How well do first-principles methods describe CaZnSi3O8 (P-1)?

Volume: calculated: r²SCAN 12.99 Å³/atom; HSE 13.16 Å³/atom | measured: 12.99 Å³/atom (293 K, diffraction)